Computed values

Compound  Space group  Case  Theory  Remark  Result  measured
La4Ge2Bi  I-42d  -  r2SCAN+rVV10  -  bulk modulus 51 GPa  -
CoTaTe2  P21/c  -  a learned potential, on slabs that it relaxed and DFT didn't  -  mean surface energy of the equilibrium shape, from slabs that a learned potential relaxed and DFT didn't 0.45 J/m²; share of the equilibrium shape on its main form of face, from slabs that a learned potential relaxed and DFT didn't 70 %; flatness of the equilibrium shape, from slabs that a learned potential relaxed and DFT didn't 4.8; elongation of the equilibrium shape, from slabs that a learned potential relaxed and DFT didn't 1.1; sphericity of the equilibrium shape, from slabs that a learned potential relaxed and DFT didn't 0.63  -
(110)-oriented half-Heusler LiMgSb surface  -  -  RPBE  -  adsorption energy of N by RPBE 1.11 eV  -
(0001)-oriented Sn2P2S6 surface  R-3  -  DD-RSH-CAM, as a correction to r2SCAN+rVV10  -  electron affinity by DD-RSH-CAM 3.82 eV; ionisation energy by DD-RSH-CAM at the most stable face 6.04 eV  -
NdTa3O9  P2_1/m  -  HSE06  4f levels left out  theoretical least direct gap 4.99 eV; theoretical band gap with spin-orbit coupling 4.72 eV  -
HfSnO4  Cmmm  -  r2SCANh  -  magnetic moment 0.00 μB/atom  -
LaMg2ZnP3  P6_3/mmc  -  HSE06  -  volume 22.7 Å³/atom  -
InSbTe3  Pnma  -  G0W0 with spin-orbit coupling  -  theoretical band gap 0.81 eV  -
C6H14O4N4S  C2/c  -  r2SCAN+rVV10  -  formation energy -0.44 eV/atom  -
(01-12)-oriented PtB surface  R-3m  -  RPBE  -  adsorption energy of OH by RPBE -0.87 eV; adsorption energy of OOH by RPBE 2.60 eV; adsorption energy of OH less that of OOH by RPBE -3.47 eV  -
NaLu(SO4)2  I-4  -  r2SCAN  -  static permittivity that screens a point charge 10.8  -
(001)-oriented Hf2S3 surface  C2/m  -  r2SCAN  -  surface energy 0.68 J/m2  -
SmHfF7  P2_1/c  -  r2SCAN  4f levels left out  theoretical band gap 7.85 eV  -
α-Zn2V2O7  C2/c  -  evGW0 from r2SCAN  -  least direct gap by evGW0 5.23 eV  -
CuSbS3  R-3  neutral Sb vacancy, Sb-rich  r2SCAN+rVV10  -  formation energy 3.73 eV  -
ErMnO3  Pnma  -  r2SCAN+U  -  shear modulus 80 GPa; Young's modulus 209 GPa  -
monoclinic LiYO2  -  -  r2SCAN  -  shear modulus 50 GPa; Young's modulus 132 GPa  -
CaHgPb  P6_3mc  -  r2SCAN+rVV10  -  volume 27.3 Å³/atom  CaHgPb (P63/mmc): volume = 25.62 Å³/atom (diffraction)
(112)-oriented Cu2CdSnTe4 surface  I-4  -  r2SCAN  -  surface energy 0.36 J/m2  -
CaAl5  P6/mmm  -  r2SCAN+rVV10  -  theoretical band gap 0.00 eV  -
BaPd3Cu2  P6/mmm  -  r2SCAN  -  density 8.90 g/cm³; energy above competing phases -2 meV/atom; cohesive energy 4.07 eV/atom; states at Fermi level 0.31 per eV per atom  -
Rb3Mo15Se17  P6_3/m  -  r2SCAN  -  formation energy -0.76 eV/atom  -
Li12AuPa3Se16  C2  -  r2SCAN  -  volume 21.7 Å³/atom  -
(101)-oriented Ac7Rh5 surface  C2/m  -  r2SCAN  -  work function 2.55 eV  -
Ni2Zn5  P4/mbm  -  r2SCAN  -  volume 13.1 Å³/atom  -
RbYO2  R-3m  -  r2SCAN  -  binding energy of a hydrogen-like donor 74.68 meV; orbital radius of a hydrogen-like donor 7.1 Å; static permittivity that screens a point charge 13.8  -
Y11Al20MoO48  F222  -  r2SCAN0  -  volume 10.6 Å³/atom  -
Mg2Hg3Se5  I-4m2  -  HSE06  -  theoretical band gap 1.09 eV  -
Sc4GeSe3  P2/c  -  r2SCAN  -  shear modulus 54 GPa; Young's modulus 133 GPa  -
Sr2Pd4In3  Cmce  -  r2SCAN  -  formation energy -0.69 eV/atom  -
antiperovskite Tb3AlC  -  -  r2SCAN+rVV10  -  shear modulus 66 GPa; Young's modulus 157 GPa  -
BaZn2Sb2  Pnma  -  r2SCAN  -  bulk modulus 46 GPa  -